When AlGaIn2As4 (space group P3m1, #156) is calculated with DFT (PBE), the atomic volume is 26.5 Å3/atom. We ran DFT-LDA on ZrI4 (space group P-43m) (+1% biaxial strain in the (001) plane) and found that its atomic volume is 42.3 Å3/atom. When Al3InPAs3 (space group Pm, #6) (uniaxially strained by -2.4% along [001]) is calculated with DFT (PBEsol), the atomic volume is 23.2 Å3/atom. We ran RPBE on HgKCl3 (space group Pm-3m, #221) and found that its atomic volume is 32.0 Å3/atom. When Al2GaScN4 (space group P3m1, #156) is calculated with PET-OMAD-S (machine-learned potential), the atomic volume is 11.6 Å3/atom. When W3GeSi5 (space group Cm, #8) (-2% (010) biaxial strain) is calculated with PET-OMat-S (machine-learned potential), the atomic volume is 13.5 Å3/atom. When Nb5ZrCN5 (space group P3m1, #156) (under 8 GPa pressure) is calculated with SevenNet-l3i5 (machine-learned potential), the atomic volume is 11.0 Å3/atom. We ran DFT (PBE) on TaSi (space group P63/mmc, #194) (under 3 GPa pressure) and found that its atomic volume is 20.4 Å3/atom. When ScHO2 (space group Cmc21) (at 4 GPa) is calculated with r²SCAN+rVV10, the atomic volume is 10.0 Å3/atom. We ran DFT (PBEsol) on Pd7Se2 (space group P21/c, #14) (-2.4% (010) biaxial strain) and found that its atomic volume is 15.1 Å3/atom. Measurements on unstrained Pd7Se2 (P21/c) find a volume of 15.46 Å³/atom (diffraction). We ran PET-MAD-S 1.6 (machine-learned potential) on zinc-blende InP (space group F-43m) (+1.2% biaxial strain in the (110) plane) and found that its atomic volume is 26.1 Å3/atom. In the lab, unstrained InP (F-43m) shows a volume of 25.41 Å³/atom (diffraction). We ran PET-MAD-S 1.6 (machine-learned potential) on TiPtSi (space group Pnma) and found that its atomic volume is 14.8 Å3/atom. When NiCo5Ti4 (space group P4/mmm, #123) (uniaxially strained by +0.8% along [100]) is calculated with DFT (PBE), the atomic volume is 12.7 Å3/atom. When InMnKF6 (space group Imma, #74) is calculated with PBE+U, the atomic volume is 19.0 Å3/atom. We ran MACE-MPA-0 (machine-learned potential) on MnFePtNi (space group Pmmm) and found that its atomic volume is 13.1 Å3/atom. When Cd2SeTe (space group P-4m2, #115) (-0.8% (001) biaxial strain) is calculated with PBE+SOC, the atomic volume is 32.4 Å3/atom.